{"formula": "Heusler Co2FeSn", "sg": "Fm-3m", "xc": "r²SCAN+rVV10", "E_form [eV per atom]": -0.09}
{"formula": "RuCuAl2", "sg": "Cmmm, No. 65", "xc": "GAM", "density of states within about 0.2 eV of the Fermi energy [states/eV per atom]": 0.392}
{"formula": "La2Co2GeSi", "sg": "P4mm", "xc": "DFT (LDA)", "density of states within about 0.2 eV of the Fermi energy [states/eV per atom]": 0.668, "spin polarization ratio near the Fermi energy [%]": 8.94, "largest atomic spin magnetic moment [Bohr magnetons]": 0.417}
{"formula": "GeS2", "sg": "P4_2/nmc, No. 137", "xc": "MS0", "remark": "doubtful: it includes the strain energy of another functional's geometry", "energy per atom referenced to the I-42d structure [meV atom⁻¹]": 37.16}
{"formula": "RhCu2Al2", "sg": "Cm, No. 8", "xc": "DFT-r2SCAN", "ρ_calc [g/cm³]": 7.262, "mean NN distance [Å]": 2.518, "lattice parameter along the a axis [Å]": 8.487, "lattice constant b [Å]": 3.542, "lattice constant c [Å]": 5.987, "interaxial angle β in the conventional cell [°]": 133.8}
{"formula": "Cd2InBiO6", "sg": "R3", "xc": "PBE0+SOC", "volume per atom [Å³/atom]": 13.2}
{"formula": "TaSi2C3", "sg": "P3m1", "xc": "MACE-MPA-0 (machine-learned potential)", "volume per atom [Å³/atom]": 11.8}
{"formula": "CdZn2STe2", "sg": "I-4m2, No. 119", "case": "[001] axis strained uniaxially by +3%", "xc": "MACE-MPA-0 (machine-learned potential)", "wavenumber of the lowest-lying optical phonon at the Brillouin zone centre (negative if imaginary) [1/cm]": 34.97}
{"formula": "PbZnCd2Se2Te2", "sg": "Cm, No. 8", "xc": "DFT-PBEsol", "ρ_calc [g/cm³]": 6.274, "mean NN distance [Å]": 2.628, "lattice parameter along the a axis [Å]": 15.82, "lattice constant b [Å]": 4.290, "lattice constant c [Å]": 7.446, "interaxial angle β in the conventional cell [°]": 107.5}
{"formula": "Cs3RbN6Br2", "sg": "P4", "xc": "DFT-HSE06", "theoretical electronic band gap [eV]": 5.24}
{"formula": "Li2Mg2SbBi", "sg": "P4mm, No. 99", "xc": "DFT-PBEsol", "θD from the mean sound velocity [K]": 207.0}
{"formula": "W2IrNi", "sg": "Pmm2", "case": "+3% uniaxial strain along [100], other dimensions held", "xc": "DFT-HSE06", "density of states within about 0.2 eV of the Fermi energy [states/eV per atom]": 0.486, "avg. Fermi velocity vF [10⁵ m/s]": 5.283, "energy difference ΔE with respect to the unstrained lattice [meV atom⁻¹]": 21.25, "applied uniaxial stress (σ > 0 for tension) [GPa]": 15.54}
{"formula": "wolframite-type InVO4", "sg": "P2/c, No. 13", "case": "under biaxial strain of +1.5% in the (100) plane, other dimensions fixed", "xc": "DFT-r2SCAN", "static dielectric constant ε0": 31.5}
{"formula": "ordered Ta0.5Nb0.5Al2", "sg": "F-43m, No. 216", "xc": "DFT-PBEsol", "electron-phonon resistivity at 300 K [μΩ cm]": 27.9}
{"formula": "HfZrPt2Ga4", "sg": "Amm2, No. 38", "case": "under 16 GPa pressure", "xc": "DFT-HSE06", "remark": "without LO-TO splitting", "highest optical phonon frequency at Γ [1/cm]": 294}
{"formula": "K2AgOBr", "sg": "P4/mmm, No. 123", "xc": "DFT-PBEsol", "ρ_calc [g/cm³]": 3.885, "mean NN distance [Å]": 2.580, "lattice parameter along the a axis [Å]": 5.459, "lattice constant c [Å]": 4.044, "average Ag-site bond length (2 nearest neighbors) [Å]": 2.022}
{"formula": "MnP-type PtGe", "sg": "Pnma, No. 62", "case": "(001) plane strained biaxially by -3%", "xc": "r²SCAN+D3(BJ)-ATM", "volume per atom [Å³/atom]": 15.8, "experiment": "unstrained PtGe (Pnma): volume 16.14 Å³/atom (diffraction)"}
{"formula": "RhCu8", "sg": "I4/mmm, No. 139", "xc": "DFT-PBEsol", "remark": "without LO-TO splitting", "highest optical phonon frequency at Γ [1/cm]": 244}
{"formula": "SrZn2", "sg": "P6/mmm", "xc": "DFT-r2SCAN", "remark": "without LO-TO splitting", "highest optical phonon frequency at Γ [1/cm]": 154}
{"formula": "Mg2STe", "sg": "P3m1", "xc": "PET-OMAD-S (machine-learned potential)", "volume per atom [Å³/atom]": 27.5}
{"formula": "Ta4Pt", "sg": "C2/m", "xc": "DFT-HSE06", "bulk modulus B [GPa]": 223}
{"formula": "SrAlInSnO6", "sg": "R3, No. 146", "xc": "DFT-r2SCAN", "remark": "without LO-TO splitting", "highest optical phonon frequency at Γ [1/cm]": 605}
{"formula": "Mg2Si2PSbAs2", "sg": "C2, No. 5", "xc": "DFT-r2SCAN", "remark": "without LO-TO splitting", "highest optical phonon frequency at Γ [1/cm]": 450}
{"formula": "ScZn2", "sg": "Fd-3m", "xc": "PET-MAD-S 1.6 (machine-learned potential)", "bulk modulus B [GPa]": 75}
{"formula": "Cd3ZnS3Te", "sg": "P3m1, No. 156", "case": "(0001) plane strained biaxially by +3%", "xc": "DFT-r2SCAN", "wavenumber of the lowest-lying optical phonon at the Brillouin zone centre (negative if imaginary) [1/cm]": 25.93}
{"formula": "Na6OTe2", "sg": "Fm-3m, No. 225", "xc": "DFT-PBEsol", "remark": "without LO-TO splitting", "highest optical phonon frequency at Γ [1/cm]": 423}
{"formula": "ZrTiMoCu", "sg": "F-43m, No. 216", "xc": "EAM (force field)", "bulk modulus B [GPa]": 131}
{"formula": "ZrTi2Pd3Si3", "sg": "P3m1, No. 156", "xc": "DFT-r2SCAN", "E_form [eV per atom]": -0.74}
{"formula": "Cu5AgSi", "sg": "P4/mmm, No. 123", "xc": "optB88-vdW", "E_form [eV per atom]": 0.09}
{"formula": "Ni2Ag2SnSb", "sg": "P4mm, No. 99", "xc": "DFT-r2SCAN", "volume per atom [Å³/atom]": 17.0}
{"formula": "AuCu5In2", "sg": "I4/mmm", "xc": "r²SCAN+SOC", "E_form [eV per atom]": -0.01}
{"formula": "AgCu4", "sg": "I4/m, No. 87", "xc": "DFT-PBEsol", "wavenumber of the lowest-lying optical phonon at the Brillouin zone centre (negative if imaginary) [1/cm]": 133.2}